DFT results

Compound	Symmetry	System	Functional	Remark	Result	expt.
GeS2	I-42d	+1.2% uniaxial strain along [110]	GGA-PBEsol	-	cell volume per atom 23.6 Å³/atom	unstrained GeS2 (I-42d): volume 22.88 Å³/atom (diffraction)
InAu3AgLa	R3m, #160	-	r2SCAN+D3(BJ)	doubtful: it includes the strain energy of another functional's geometry	ΔH_f -0.49 eV/atom	-
LaAg2GeSi	I4mm	+2.4% biaxial strain in the (001) plane	rev-vdW-DF2	-	mean density of states in a window of roughly ±0.2 eV centred on E_F 0.284 states/eV per atom	-
Ti2N2O	I4/mmm, #139	-	PET-OMAD-S (machine-learned potential)	-	cell volume per atom 13.9 Å³/atom	-
LiSr2AgAs2	P-6m2	-	HSEsol	-	calculated E_gap 0.88 eV	-
CTGS (Ca3Ga3Si2TaO14)	-	-	r²SCAN	-	cell volume per atom 12.3 Å³/atom	volume 12.35 Å³/atom (diffraction)
Sn2CdZnP2As2	C2, #5	-	r2SCAN0	-	calculated E_gap 1.67 eV	-
Ca2Co4B4ON	Cmmm	+2.4% uniaxial strain along [100]	r²SCAN	-	lowest ω_opt(Γ) (< 0 if imaginary) 167.7 cm^-1	-
Mo5W3	P4/mmm, #123	-	HSE	-	calculated E_gap 0.00 eV	-
Ga2Au2MgSr	P-3m1, #164	-	r²SCAN	-	lowest ω_opt(Γ) (< 0 if imaginary) 56.71 cm^-1	-
Se2O	C2	-	rVV10	doubtful: it relaxed to a cell whose proportions differ from the given one's by over 8%; without LO-TO splitting	highest optical phonon frequency at Γ 420 cm^-1	-
Zr2VCr	R-3m	-	GGA-PBEsol	-	polycrystalline P-wave velocity 4.780 km s⁻¹; aggregate shear-wave velocity V_S 2.277 km s⁻¹; θ_D from the mean sound velocity 295.1 K	-